Simulation summary

Calculations on monoclinic NbMo3 [P2/m] with DFT-LDA yield a D(E) averaged from about 0.2 eV below to about 0.2 eV above EF of 0.499 states/eV per atom and an average Fermi velocity of 7.424 10⁵ m/s.
With DFT (PBEsol), we obtain for cubic CaF2 (calcium difluoride) [Fm-3m] a computed minimum direct band gap of 7.466 eV. When it is measured, the smallest direct gap is 12.1 eV (far-UV reflectance).
Calculations on rocksalt hafnium mononitride (+1.6% uniaxial strain along [110]) with DFT (PBEsol) yield a lowest optical phonon frequency at Γ (imaginary shown as negative) of 489.1 cm-1, an electron-phonon interaction constant lambda of 0.730 and an electron mean free path at room temperature of 5.884 nm.
Calculations on tetragonal ZrWTi2Si4 [I-4m2] with r2SCAN meta-GGA yield a volume per atom of 16.9 Å³ per atom.
Calculations on antifluorite Na2S [Fm-3m] with GW (G₀W₀@PBEsol) yield a computed minimum direct band gap of 4.208 eV.
With DFT (PBEsol), we obtain for rhombohedral AlNbC [R3m] a lowest optical phonon frequency at Γ (imaginary shown as negative) of 266.3 cm-1, a ρab (phonon-limited, 300 K) of 14.63 μΩ·cm, a 300 K lattice-scattering resistivity along c of 24.07 μΩ·cm, an electron-phonon interaction constant lambda of 0.251 and an electron mean free path at room temperature of 11.97 nm.
Calculations on tetragonal ordered Mg0.5Zn0.5O [P-4m2] (+0.8% biaxial strain in the (100) plane) with rigid-ion Morse (force field) yield a strain-induced change in total energy of 0.975 meV/atom and a mean in-plane normal stress in the tension-positive convention of 1.655 GPa.
With DFT (PBE), we obtain for tetragonal CoCu2Al [P4/mmm] a volume per atom of 12.0 Å³ per atom.
With HSE03, we obtain for wurtzite beryllia (at 5 GPa) a computed energy band gap of 9.50 eV. Experiment gives BeO (P63mc) at ambient pressure a band gap of 10.5 eV (300 K, average over anisotropy).
With optB88-vdW, we obtain for SnSi3 [Fmm2] (+1% biaxial strain in the (001) plane) a volume per atom of 25.5 Å³ per atom.
With DFT (PBE), we obtain for tetragonal Ta2Si (ditantalum silicide) [I4/mcm] (+1% biaxial strain in the (110) plane) a D(E) averaged from about 0.2 eV below to about 0.2 eV above EF of 0.566 states/eV per atom, a strain-induced change in total energy of 3.934 meV/atom and a mean in-plane normal stress in the tension-positive convention of 3.838 GPa.
With DFT (PBE), we obtain for rock-salt PbTe [Fm-3m] a volume per atom of 35.3 Å³ per atom. In the lab, PbTe (Fm-3m) shows a volume of 33.61 Å³/atom (298 K, diffraction).
Calculations on LiF (lithium fluoride) (at 20 GPa) with PET-OMAD-S (machine-learned potential) yield a compression modulus of 143 GPa. Experimentally, LiF (rocksalt, Fm-3m) at ambient pressure has a bulk modulus of 67.1 GPa (293 K).
Calculations on anatase (titania) (+4.5% biaxial strain in the (110) plane) with PET-MAD-S 1.6 (machine-learned potential) yield a strain-induced change in total energy of 29.01 meV/atom and a mean in-plane normal stress in the tension-positive convention of 9.038 GPa.
Calculations on orthorhombic NbMo [Cmme] with DFT (PBEsol) yield a D(E) averaged from about 0.2 eV below to about 0.2 eV above EF of 0.632 states/eV per atom, an average Fermi velocity of 6.354 10⁵ m/s, an isotropic shear modulus μ (Hill approximation) of 88.34 GPa, an E_VRH of 234.8 GPa, a VRH Poisson's ratio of 0.329 and a polycrystalline longitudinal elastic wave velocity vl of 6.007 km s⁻¹.
Calculations on A15 V3Rh with DFT-LDA (remark: without LO-TO splitting) yield a highest Γ-point phonon frequency of 320 cm-1.